{"formula": "hexagonal Ti12BCSi4", "sg": "P-62m", "case": "biaxially strained by -1.6% in the (0001) plane", "xc": "DFT (PBE)", "lattice constant a [Å]": 6.650, "lattice constant c [Å]": 6.660, "density [g/cm³]": 4.619, "mean distance to the nearest neighbour [Å]": 2.464, "shortest distance from Si to its first shell of neighbours [Å]": 2.597, "longest distance from Si to its first shell of neighbours [Å]": 2.634}
{"formula": "hexagonal tungsten mononitride", "sg": "P6_3mc", "xc": "DFT (PBEsol)", "lattice constant a [Å]": 5.675, "lattice constant c [Å]": 5.739, "density [g/cm³]": 16.42, "mean distance to the nearest neighbour [Å]": 2.155, "shortest distance from W to another atom [Å]": 2.148, "lab value": "WN (hexagonal, P-6m2): density 15940 kg/m³, or 15.94 g/cm³"}
{"formula": "orthorhombic B4N3P", "sg": "Pmm2", "case": "under uniaxial strain of +3.6% in the [010] direction", "xc": "DFT (PBEsol)", "lattice constant a [Å]": 2.708, "lattice constant b [Å]": 5.707, "lattice constant c [Å]": 3.808, "density [g/cm³]": 3.280, "mean distance to the nearest neighbour [Å]": 1.643, "shortest distance from N to its first shell of neighbours [Å]": 1.584}
{"formula": "hexagonal B2NP", "sg": "P-6m2", "xc": "rev-vdW-DF2", "lattice constant a [Å]": 2.923, "lattice constant c [Å]": 6.675, "density [g/cm³]": 2.239, "mean distance to the nearest neighbour [Å]": 1.688}
{"formula": "rhombohedral GdNi3Al9", "sg": "R32", "xc": "PBE+U", "lattice constant a [Å]": 7.299, "lattice constant c [Å]": 27.51, "lab value": "a = 7.301, c = 27.478 Å (single crystal, single-crystal X-ray diffraction)"}
{"formula": "orthorhombic NbTiO4", "sg": "Cmmm", "xc": "DFT (PBE)", "lattice constant a [Å]": 6.683, "lattice constant b [Å]": 6.822, "lattice constant c [Å]": 2.987, "density [g/cm³]": 4.994, "mean distance to the nearest neighbour [Å]": 2.005}
{"formula": "tetragonal NaAlTe2", "sg": "I4/mcm", "case": "biaxially strained by -1.5% in the (001) plane", "xc": "DFT (PBEsol)", "lattice constant a [Å]": 7.998, "lattice constant c [Å]": 6.808, "density [g/cm³]": 4.654, "mean distance to the nearest neighbour [Å]": 2.833, "shortest distance from Te to its first shell of neighbours [Å]": 2.645, "longest distance from Te to its first shell of neighbours [Å]": 2.645, "lab value": "unstrained NaAlTe2 (I4/mcm): a = 8.31 Å"}
{"formula": "monoclinic WTiO4", "sg": "C2/m", "case": "biaxially strained by -1% in the (001) plane", "xc": "DFT (PBE)", "lattice constant a [Å]": 9.829, "lattice constant b [Å]": 3.783, "lattice constant c [Å]": 7.968, "density [g/cm³]": 7.010, "mean distance to the nearest neighbour [Å]": 1.954, "shortest distance from Ti to its first shell of neighbours [Å]": 1.919}
{"formula": "cubic cesium silver bismuth chloride", "case": "biaxially strained by -1.2% in the (111) plane", "xc": "r2SCAN meta-GGA", "lattice constant a [Å]": 10.77, "density [g/cm³]": 4.232, "mean distance to the nearest neighbour [Å]": 2.903, "shortest distance from Cl to its first shell of neighbours [Å]": 2.682, "longest distance from Cl to its first shell of neighbours [Å]": 2.702, "strain normal to the (111) plane [%]": 1.373, "lab value": "unstrained Cs2AgBiCl6 (cubic double perovskite, Fm-3m): a = 10.793 Å (single crystal, 298 K, single-crystal X-ray diffraction)"}
{"formula": "TiPtAl2", "sg": "Fm-3m", "case": "at 4.5 GPa", "xc": "DFT (PBEsol)", "lattice constant a [Å]": 6.131, "density [g/cm³]": 8.557, "mean distance to the nearest neighbour [Å]": 2.655, "mean distance from the Pt site to its 8 nearest neighbours [Å]": 2.655}
{"formula": "Gd2Cu9Mn3P7", "sg": "Pm", "xc": "PBE+U", "lattice constant a [Å]": 9.544, "lattice constant b [Å]": 3.796, "lattice constant c [Å]": 9.551, "β of the conventional cell [°]": 120.0}
{"formula": "monoclinic Sn2Si4CGe5", "sg": "Cm", "case": "2 GPa", "xc": "r2SCAN meta-GGA", "lattice constant a [Å]": 20.37, "lattice constant b [Å]": 3.846, "lattice constant c [Å]": 6.793, "density [g/cm³]": 4.795, "mean distance to the nearest neighbour [Å]": 2.297, "shortest distance from Sn to its first shell of neighbours [Å]": 2.232}
{"formula": "tetragonal EuIr2Ga2", "sg": "P4/nmm", "xc": "PBE+U", "lattice constant a [Å]": 4.316, "lattice constant c [Å]": 10.35}
{"formula": "2H-tin disulfide", "sg": "P-3m1", "case": "1.5 GPa", "xc": "PBE+D3(BJ)", "lattice constant a [Å]": 3.648, "lattice constant c [Å]": 5.607, "density [g/cm³]": 4.697, "mean distance to the nearest neighbour [Å]": 2.572, "shortest distance from Sn to its first shell of neighbours [Å]": 2.572, "longest distance from Sn to its first shell of neighbours [Å]": 2.572, "lab value": "SnS2 (CdI2 type, P-3m1) at ambient pressure: a = 3.646, c = 5.88 Å; SnS2 (berndtite, P-3m1) at ambient pressure: density 4.5 g/cm³ (synthetic)"}
{"formula": "orthorhombic Ge3Si2C", "sg": "Imm2", "case": "5 GPa", "xc": "DFT (PBEsol)", "lattice constant a [Å]": 3.558, "lattice constant b [Å]": 3.651, "lattice constant c [Å]": 15.54, "density [g/cm³]": 4.706, "mean distance to the nearest neighbour [Å]": 2.167, "shortest distance from Si to its first shell of neighbours [Å]": 2.002}
{"formula": "KTiOTe", "sg": "Pmm2", "case": "+2% biaxial strain in the (010) plane", "xc": "DFT (PBE)", "lattice constant a [Å]": 3.684, "lattice constant b [Å]": 4.727, "lattice constant c [Å]": 6.454, "density [g/cm³]": 3.407, "mean distance to the nearest neighbour [Å]": 2.357, "shortest distance from Ti to its first shell of neighbours [Å]": 1.956}